[MACE-MPA-0 (machine-learned potential)] InAlO3 in Cm: shear modulus (Hill average) = 39.18 GPa, Young's modulus (Hill average) = 102.5 GPa, Poisson's ratio (Hill average) = 0.308, longitudinal speed of sound in a polycrystal = 5.138 km/s, transverse speed of sound in a polycrystal = 2.707 km/s, elastic Debye temperature = 395.9 K
[PET-OMat-S (machine-learned potential)] ZrPdAuIn in P4mm: shear modulus (Hill average) = 21.19 GPa, Young's modulus (Hill average) = 58.87 GPa, elastic constant C11 = 122.9 GPa, elastic constant C12 = 94.34 GPa, elastic constant C13 = 59.48 GPa, elastic constant C33 = 129.2 GPa
[GGA-PBE] Zr2Co2PSb in R3m: shear modulus (Hill average) = 75.64 GPa, Young's modulus (Hill average) = 193.8 GPa, elastic constant C11 = 245.3 GPa, elastic constant C12 = 97.36 GPa, elastic constant C13 = 98.56 GPa
[SevenNet-0 (machine-learned potential)] MgCd3S2Se2 in Amm2: shear modulus (Hill average) = 13.71 GPa, Young's modulus (Hill average) = 37.44 GPa
[MACE-MPA-0 (machine-learned potential)] AuNaTe4 in P2/c (remark: doubtful: it relaxed to a cell whose proportions differ from the given one's by over 8%): shear modulus (Hill average) = 3.50 GPa, Young's modulus (Hill average) = 9.95 GPa, Poisson's ratio (Hill average) = 0.422, longitudinal speed of sound in a polycrystal = 2.061 km/s, transverse speed of sound in a polycrystal = 0.758 km/s, elastic Debye temperature = 79.74 K
[GGA-PBE] zinc-blende indium mononitride, pressure: 3 GPa: shear modulus (Hill average) = 51.22 GPa, Young's modulus (Hill average) = 136.4 GPa, enthalpy relative to the wurtzite structure = 10.16 meV/atom
[SevenNet-l3i5 (machine-learned potential)] Ru11Rh in Pmm2: shear modulus (Hill average) = 81.03 GPa, Young's modulus (Hill average) = 223.1 GPa, Poisson's ratio (Hill average) = 0.377, longitudinal speed of sound in a polycrystal = 5.826 km/s, transverse speed of sound in a polycrystal = 2.592 km/s, elastic Debye temperature = 361.8 K
[SevenNet-l3i5 (machine-learned potential)] vanadium(IV) oxide(R) (remark: doubtful: it relaxed to a cell whose proportions differ from the given one's by over 8%): shear modulus (Hill average) = 87.26 GPa, Young's modulus (Hill average) = 232.6 GPa, energy relative to the I4/mmm structure = -130.3 meV/atom, Poisson's ratio (Hill average) = 0.333, longitudinal speed of sound in a polycrystal = 8.846 km/s, transverse speed of sound in a polycrystal = 4.427 km/s
[LDA] rutile tin(IV) oxide: shear modulus (Hill average) = 91.93 GPa, Young's modulus (Hill average) = 241.1 GPa, elastic constant C11 = 251.4 GPa, elastic constant C12 = 184.5 GPa, elastic constant C13 = 160.8 GPa [expt.: shear modulus = 101.7 GPa, Young's modulus = 263 GPa (298 K), C11 = 261.7 GPa (cassiterite (rutile structure), 298 K), C12 = 177.2 GPa (single crystal), C13 = 155.5 GPa (cassiterite (rutile structure), 298 K)]
[PET-OMat-S+D3(BJ) (machine-learned potential)] Sc4InN5 in Immm: shear modulus (Hill average) = 138.3 GPa, Young's modulus (Hill average) = 337.1 GPa
[SevenNet-l3i5+D3(BJ) (machine-learned potential)] NaLiAl2O4 in C2/m: shear modulus (Hill average) = 95.89 GPa, Young's modulus (Hill average) = 235.9 GPa, Poisson's ratio (Hill average) = 0.230, longitudinal speed of sound in a polycrystal = 8.866 km/s, transverse speed of sound in a polycrystal = 5.248 km/s, elastic Debye temperature = 837.8 K
[PET-OMat-S (machine-learned potential)] theta-Ga2Cu in P4/mmm, on the lattice of Al2Cu: shear modulus (Hill average) = 24.85 GPa, Young's modulus (Hill average) = 67.88 GPa, elastic constant C11 = 134.5 GPa, elastic constant C12 = 39.23 GPa, elastic constant C13 = 75.77 GPa, elastic constant C33 = 110.8 GPa